DFT results

Stillinger-Weber (force field) predicts that Zn2SSe (space group P-4m2) (+0.5% biaxial strain in the (001) plane) has a strain energy of 0.335 meV/atom and an average in-plane stress (σxx + σyy)/2 (tensile > 0) of 0.503 GPa. GGA-PBEsol predicts that CrMoN2 (space group Cm, No. 8) (+1.2% biaxial strain in the (100) plane) has an average in-plane stress (σxx + σyy)/2 (tensile > 0) of 8.132 GPa. GGA-PBE gives Ba2ZrNbO6 (space group P4/mmm, No. 123) (-1.6% biaxial strain in the (100) plane) a theoretical band gap of 0.00 eV. r²SCAN gives Sr2HfNbO6 (space group P4/m) a theoretical band gap of 0.00 eV. GGA-PBE predicts that rhombohedral Al4C3 has a unit-cell parameter a of 3.354 Å, a cell parameter along the c axis of 25.12 Å, a density of 2.931 g/cm^3, a ⟨dNN⟩ of 1.974 Å, a shortest Al–neighbor distance in the first coordination shell of 1.928 Å and a distance from Al to its farthest first-shell neighbor of 2.182 Å. As measured, Al4C3 (R-3m) has a = 3.338, c = 24.989 Å (X-ray diffraction) and a density of 2.95 g/cm³ (D71). PET-OMat-S (machine-learned potential) predicts that Ni2FeMo (space group P4/mmm, No. 123) has a G_VRH of 90.69 GPa, a Hill-averaged Young's modulus of 236.9 GPa, a C11 of 365.5 GPa, a C12 of 76.24 GPa, a C13 of 160.7 GPa and a C33 of 311.5 GPa. SevenNet-l3i5 (machine-learned potential) gives Heusler VFe2Al (+2% biaxial strain in the (110) plane, other dimensions held) (remark: without LO-TO splitting) a highest phonon wavenumber at q = 0 (without LO–TO splitting) of 334 cm⁻¹. GGA-PBE predicts that Sr2TiTaO6 (space group P4/mmm, No. 123) has a density of 6.428 g/cm^3, a ⟨dNN⟩ of 2.148 Å, a unit-cell parameter a of 4.010 Å, a cell parameter along the c axis of 8.033 Å and a Ti-site bond length averaged over the 6 nearest neighbours of 2.008 Å. PET-OMAD-S (machine-learned potential) predicts that Lu2CoRu5B4 (space group Cmmm) (+2% biaxial strain in the (010) plane) has a V/N of 12.5 Å^3/atom. PBE+D3(BJ) gives SnPtS4 (space group C2/m, No. 12) (+3% biaxial strain in the (001) plane) a V/N of 21.4 Å^3/atom. HSE06@PBE predicts that CaGa2HfO6 (space group R-3, No. 148) (at 3 GPa) has a theoretical band gap of 5.61 eV. r2SCAN+SOC predicts that Mo3CrN4 (space group P-6m2, No. 187) (+1.6% biaxial strain in the (0001) plane) has a V/N of 9.7 Å^3/atom.